DFT results

formula & symmetry & system & method & remark & calculated smallest direct gap [eV] & expt. \\
\hline
Ti$_{3}$HfO$_{8}$ & I$\bar{4}$2m, tetragonal & - & PBE & - & 2.610 & - \\
zinc tin trioxide & R32, rhombohedral & - & RPBE & - & 1.188 & ZnSnO3 (R-3): band gap 3.7 eV (powder, optical absorption) \\
Al$_{2}$Ge$_{4}$O$_{11}$ & P$\bar{1}$, triclinic & +1% [010] uniaxial strain & HSE06@PBE & - & 4.209 & - \\
KGe$_{3}$P$_{3}$ & Pmc2$_{1}$, orthorhombic & (001) plane strained biaxially by +2.4%, remaining dimensions unchanged & r2SCAN & - & 1.472 & - \\
ZnMgSSe & P3m1, trigonal & - & PBE0@PBE & - & 3.658 & - \\
alpha-LiAlO2 & R-3m & -1.5% uniaxial strain along [0001], other dimensions held & HSE06@PBE & - & 8.223 & - \\
Sc2InN3 & Immm & -1.2% uniaxial strain along [100] & HSE06 & - & 2.803 & - \\
ditantalum pentoxide & Pmmn, orthorhombic & - & HSE06@PBE & - & 4.624 & Ta2O5 (Amm2): band gap 4.0 eV (powder, diffuse reflectance) \\
W2Mo2S7Se & Cm & -0.5% uniaxial strain along [001] & PBE+D3(BJ) & - & 1.402 & - \\
tungsten(IV) sulfide & P6$_{3}$/mmc, hexagonal & (0001) plane strained biaxially by +3.6%, remaining dimensions unchanged & PBE & - & 1.437 & unstrained WS2 (P63/mmc): smallest direct gap 1.98 eV (300 K, A exciton transition energy, exciton binding not added) \\
SnGeSi$_{2}$O$_{8}$ & Immm, orthorhombic & under +1.5% shear between [001] and [100] & PBE & - & 1.838 & - \\
HfZrO4 & Pmmn & - & HSEsol & - & 5.774 & - \\
FePTe$_{3}$ & - & free-standing 2D crystal, uniaxial strain of +1% in the sheet plane, transverse to the shortest primitive vector & PBEsol & doubtful: the gap is so narrow that the bands may be crossed or inverted & 0.217 & - \\
quartz (silicon(IV) oxide) & P3$_{1}$21, trigonal & +2.4% isotropic strain within the (0001) plane & HSE06@PBE & - & 7.857 & unstrained SiO2 (P42/mnm): optical gap 8.75 eV (single crystal, 290 K, optical absorption threshold) \\
Al$_{4}$PAs$_{2}$Sb & Pmm2, orthorhombic & - & PBE & - & 0.847 & - \\
CsLiO & Cmcm & - & HSE06 & - & 2.840 & - \\